Calculated properties

BiZnBaNa (space group F-43m, no. 216) by B3LYP => atomic volume 34.8 A^3/atom
neon (space group P6_3/mmc, no. 194) by PET-MAD-S 1.6+D3(BJ) (machine-learned potential) => atomic volume 16.8 A^3/atom
CrW4NbN6 (space group P-6m2, no. 187), ferromagnetic (10-10) planes stacked antiferromagnetically by HSE06 => DOS within ~0.4 eV of EF 0.298 states/eV per atom, max. atomic spin moment ms 3.213 μB
bismuth tungstate (space group C2/m, no. 12) by r2SCAN => shortest bond length from W to its first coordination sphere 1.781 Å, maximum first-shell bond length around tungsten 2.185 Å
Zn2BePbTe4 (space group P3m1, no. 156) by HSE12 => calculated band gap 1.14 eV
NaK2NF6 (space group Fm-3m, no. 225) by PBEsol => me* 1.40 m_e
strontium indium sulfide (space group I422, no. 97) by r2SCAN => C13 15.80 GPa, C33 112.9 GPa, C44 15.78 GPa, Voigt-Reuss-Hill Poisson ratio ν_VRH 0.264, polycrystalline longitudinal sound velocity 3.877 km/s, aggregate shear-wave velocity VS 2.196 km/s
ordered SnS0.5Te0.5 (space group P4/mmm, no. 123) by rev-vdW-DF2 => energy relative to the Amm2 phase 22.08 meV atom⁻¹
RhZnSi2 (space group P4/nmm, no. 129) by r2SCAN => E_f -0.29 eV per atom
vacancy-ordered double perovskite Rb2SeBr6 by r2SCAN => atomic volume 33.3 A^3/atom
Al2Pd2La (space group P4/nmm, no. 129) by PBEsol => softest optical mode frequency at q = 0 (negative if unstable) 56.62 1/cm
W3TaC2N2 (space group Cm, no. 8), +1.6% [001] uniaxial strain, lateral dimensions fixed by r2SCAN => nearest-neighbor distance averaged over all atoms 2.198 Å, shortest bond length from C to its first coordination sphere 2.197 Å, maximum first-shell bond length around carbon 2.244 Å
coesite (silica) (space group C2/c, no. 15), (010) in-plane biaxial strain of +0.8% by PBEsol => atomic volume 11.8 A^3/atom; vs experiment: unstrained SiO2 (C2/c): volume = 11.45 Å³/atom (diffraction)
Pt7Ag (space group R-3m, no. 166), at p = 5 GPa by r2SCAN => a-axis lattice constant 2.761 Å, unit cell dimension c 55.30 Å, density 20.10 g/cm^3, nearest-neighbor distance averaged over all atoms 2.761 Å, shortest bond length from Pt to its first coordination sphere 2.761 Å, maximum first-shell bond length around platinum 2.843 Å
C2I4O2Pt2 (space group C2/c, no. 15) by r2SCAN+rVV10+SOC => calculated band gap 1.74 eV
Hf3SSeTe4 (space group P3m1) by rev-vdW-DF2 => atomic volume 27.7 A^3/atom
CuNi2Al4Co (space group P4mm, no. 99) by PBEsol+SOC => DOS within ~0.2 eV of EF 0.359 states/eV per atom, max. atomic spin moment ms 0.468 μB, largest single-atom μ_orb (magnitude) 0.020 μB
PbAl2MgO6 (space group R3, no. 146) by optPBE-vdW => θD^el 597.4 K
PdFe7 (space group I4/mmm, no. 139), lattice fixed to that of Fe7Ni by PBEsol => nearest-neighbor distance averaged over all atoms 2.402 Å, mean distance between the palladium site and the 8 closest atoms 2.471 Å
Mn4NiC2As (space group P-6m2) by HISS (remark: doubtful) => atomic volume 13.2 A^3/atom
Al2CuMo (space group P4/mmm, no. 123), under biaxial strain of +2.4% in the (100) plane, other dimensions fixed by r2SCAN => calculated band gap 0.00 eV
Mg3SiS2F6 (space group P-3m1, no. 164) by r2SCAN+D3(BJ) => harmonic mean of the directional hole effective masses 0.994 m_e
RbKCdTe (space group F-43m) by PBEsol (remark: without LO-TO splitting) => top zone-centre optical mode 103 1/cm
C20H28I2O4 (space group P2_1/c, no. 14) by r2SCAN+D3(BJ) => calculated band gap 3.93 eV